Computed values

With SCAN, we obtain for a sheet of Hf2ZrS5Se a VBM depth below vacuum of 6.46 eV.

With PBE+D3(BJ), we obtain for rhombohedral ordered InTe0.125S0.125Se0.75 (R3m, rhombohedral) (-3% (0001) biaxial strain, out-of-plane dimension fixed) a ⟨dNN⟩ of 2.617 angstrom, a shortest Te–neighbor distance in the first coordination shell of 2.787 angstrom and a distance from Te to its farthest first-shell neighbor of 2.787 angstrom.

Calculations on cubic CaSO4 (calcium sulfate) (F-43m, cubic) (+2% uniaxial deformation along [111]) with DFT-PBE yield a strain energy Es of 0.718 meV atom⁻¹ and a uniaxial normal stress (compression negative) of 0.525 GPa.

With DFT-r2SCAN, we obtain for Zr2TiPtSi4 (Pm) (+2% biaxial strain in the (001) plane, other dimensions held) a calculated bandgap of 0.00 eV.

With DFT-PBE, we obtain for an ultrathin sheet of MoReSe4 (in-plane uniaxial ε = -1.6%, ⊥ shortest lattice translation) a cell length a of 3.255 angstrom, a cell length b of 5.694 angstrom, a ⟨dNN⟩ of 2.521 angstrom, a thickness d from the bottommost to the topmost atom of 3.591 angstrom, a shortest Mo–neighbor distance in the first coordination shell of 2.546 angstrom and a distance from Mo to its farthest first-shell neighbor of 2.591 angstrom.

With DFT-PBEsol, we obtain for monoclinic CoIn2Na3O6 (C2/m, monoclinic) a calculated smallest valence-to-conduction band gap at the same k-point of 1.232 eV.

Calculations on AgLi3H8N4 (I-4) with revTPSS yield an electron band mass of 0.50 mₑ.

Calculations on HfTi2VO8 (P2) (+2% uniaxial strain along [010]) with DFT-PBE yield a maximum local spin moment of 0.884 μ_B.

Calculations on tetragonal ordered Rb0.5Li0.5H (P4/mmm, tetragonal) with DFT-r2SCAN yield a mean atomic volume of 19.7 A^3/atom.

Calculations on cassiterite (tin dioxide) (under biaxial strain of -1% in the (110) plane) with SevenNet-0 (machine-learned potential) yield a mean atomic volume of 12.4 A^3/atom. When unstrained SnO2 (P42/mnm) is measured, the volume is 11.97 Å³/atom (diffraction).

With SevenNet-0+D3(BJ) (machine-learned potential), we obtain for WGe2SiO8 (C2/m) a Voigt–Reuss–Hill shear modulus of 106.5 GPa and a polycrystalline Young's modulus (Hill) of 274.3 GPa.

With PET-OMAD-S (machine-learned potential), we obtain for trigonal HfMo3N6W2 (P-3m1, trigonal) a Voigt–Reuss–Hill shear modulus of 198.3 GPa, a polycrystalline Young's modulus (Hill) of 496.8 GPa, an elastic constant C11 of 521.1 GPa, an elastic constant C12 of 213.2 GPa, an elastic constant C13 of 223.7 GPa and an elastic constant C33 of 669.7 GPa.

Calculations on sinoite (disilicon dinitride oxide) (under +1.5% shear between [001] and [100]) with HSE06@PBE yield a calculated smallest valence-to-conduction band gap at the same k-point of 6.393 eV.

Calculations on rhombohedral CdLa2MnO6 (R-3, rhombohedral) with DFT-r2SCAN yield a magnetic moment of 0.30 Bohr magnetons per atom.

Calculations on hexagonal CsCaBr3 (cesium calcium bromide) (P63/mmc, hexagonal) with PET-OMat-S (machine-learned potential) yield a mean atomic volume of 40.1 A^3/atom.

Calculations on Ga5BAs6 (P3m1) (+3% biaxial strain in the (10-10) plane, other dimensions held) with DFT-PBEsol (remark: doubtful) yield a strain energy Es of 20.49 meV atom⁻¹.